DFT results

Q: What does TM give for CuMoFe2Pt4 (space group P4/mmm) (ε_biax = +0.75% in the (001) plane)?
A: The total magnetic moment per atom is 0.9 μB/atom.

Q: What does WC give for CoPt2Fe (space group P4/mmm)?
A: The total magnetic moment per atom is 1.4 μB/atom.

Task: estimate the optB88-vdW result for SrPb3Ti4O12 (space group Amm2) (remark: doubtful).
Answer: CBM effective mass 0.77 m₀

Q: What does HSE06 give for HfRhIn5 (space group P4/mmm)?
A: The calculated E_gap is 0.0 eV.

When Cr2B3 (Cmcm) is measured, the volume is 8.10 Å³/atom (diffraction).
Q: What does BEEF-vdW give for Cr2B3 (space group Cmcm)?
A: The average volume per atom is 8 Å3/atom.

Task: estimate the r2SCAN+SOC result for tantalum trialuminide (space group Fm-3m).
Answer: DOS within ~0.2 eV of EF 0.893 states/eV per atom and ⟨vF⟩ 3.566 10⁵ m/s

Q: What does N12 give for LaSnO2Br (space group Fmm2)?
A: The directionally averaged hole effective mass (harmonic mean) is 1.031 m₀.

Q: What does r2SCAN give for AgCuHgZrS4 (space group I-4)?
A: The formation energy is -0.7 eV per atom.